Computed values

La<sub>7</sub>Ti<sub>8</sub>Sb<sub>8</sub>AsO<sub>48</sub> (space group P3, No. 143) by HSE06 → static relative permittivity 19.7
Ca<sub>2</sub>MgWO<sub>6</sub> (space group R3, No. 146) by HSE06 → static relative permittivity 25.3; vs measured: Ca2MgWO6 (P21/c): static permittivity 18.37 (polycrystal, microwave dielectric measurement)
LaTaO<sub>4</sub> (space group C2/c, No. 15) by HSE06 → static relative permittivity 21.4; vs measured: LaTaO4 (monoclinic P21/c): static permittivity 21.2 (ceramic, 300 K, infrared reflectivity fit)
Sc<sub>2</sub>GeO<sub>5</sub> (space group Cmcm, No. 63) by r2SCAN → static relative permittivity 13.7
Mg<sub>2</sub>GeO<sub>4</sub> (space group P4<sub>1</sub>22, No. 91) by HSE06 → static relative permittivity 8.3
Ho<sub>2</sub>MgGeO<sub>6</sub> (space group P2<sub>1</sub>/c, No. 14) by HSE06 → static relative permittivity 16.0
BaNb<sub>2</sub>O<sub>6</sub> (space group Pbam, No. 55) by r²SCANh → static relative permittivity 72.8; vs measured: BaNb2O6 (orthorhombic): static permittivity 30 (ceramic, at microwave frequency)
ZrRuTe (space group F-43m) by r2SCAN → static relative permittivity 25.9
Ca<sub>3</sub>MoO<sub>6</sub> (space group R3, No. 146) by r²SCAN+U → static relative permittivity 16.9
Hf<sub>2</sub>ZrO<sub>6</sub> (space group P2<sub>1</sub>/c, No. 14) by r2SCAN → static relative permittivity 18.4
double perovskite Ca<sub>2</sub>GdTaO<sub>6</sub> by r²SCAN, with PBEsol's ε∞ → static relative permittivity 43.7; vs measured: Ca(Gd0.5Ta0.5)O3 (alloy, perovskite, P21/c): static permittivity 27 (ceramic, microwave frequency)
Hf3ZrO8 (space group P-1) by r2SCAN → static relative permittivity 18.1
Ca2AlTaO6 (space group P21/c) by r2SCAN → static relative permittivity 21.1; vs measured: Ca(Al0.5Ta0.5)O3 (alloy, perovskite, P21/c): static permittivity 20 (ceramic, microwave frequency)
SrHfSiO5 (space group C2/c) by HSE06 → static relative permittivity 20.2
Mg3Nb2O8 (space group C2/m) by r2SCAN → static relative permittivity 8.5
NdY<sub>2</sub>Ta<sub>3</sub>O<sub>12</sub> (space group C2/c, No. 15) by r2SCAN → static relative permittivity 19.2
Gd2TiO5 (space group Pnma) by HSE06 → static relative permittivity 15.6
ZnHfTa2O8 (space group C2/c) by r2SCAN → static relative permittivity 22.5
Hf<sub>3</sub>SnO<sub>8</sub> (space group P2/c, No. 13) by r2SCAN → static relative permittivity 18.7; vs measured: Hf3SnO8 (alloy, Pbcn): static permittivity 13 (dielectric measurement)
Mg2HfZrO6 (space group R3) by HSE06 → static relative permittivity 14.5
Sr<sub>3</sub>Ga<sub>3</sub>TaSi<sub>2</sub>O<sub>14</sub> (space group P321, No. 150) by HSE06 → static relative permittivity 13.4; vs measured: static permittivity 17.9 (Ca3Ga2Ge4O14 type, single crystal, along c)
Sr2HfSiO6 (space group Fm-3m) by r2SCAN → static relative permittivity 21.2
Mg<sub>4</sub>Ti<sub>3</sub>O<sub>10</sub> (space group C2, No. 5) by HSE06 → static relative permittivity 21.0
aragonite-type NdBO<sub>3</sub> by r2SCAN → static relative permittivity 13.5; vs measured: static permittivity 11 (ceramic, at microwave frequency)
Nd<sub>2</sub>GaAlO<sub>6</sub> (space group P2<sub>1</sub>/c, No. 14) by HSE06 → static relative permittivity 19.9
LaHfTaO<sub>6</sub> (space group P312, No. 149) by r2SCAN → static relative permittivity 24.1
orthorhombic Y<sub>2</sub>TiO<sub>5</sub> (space group Pnma, No. 62) by r2SCAN → static relative permittivity 14.8
SrTa<sub>2</sub>O<sub>6</sub> (space group Pbcn, No. 60) by HSE06 → static relative permittivity 14.8; vs measured: SrTa2O6 (phase not stated): static permittivity 110
SrAlTaO<sub>5</sub> (space group C2/c, No. 15) by HSE06 → static relative permittivity 19.2
Be<sub>2</sub>Te<sub>3</sub>O<sub>8</sub> (space group C2/c, No. 15) by r2SCAN → static relative permittivity 10.2
MgHfTa2O8 (space group C2/c) by HSE06 → static relative permittivity 19.2
ScHfTaO<sub>6</sub> (space group Pbcn, No. 60) by HSE06 → static relative permittivity 21.3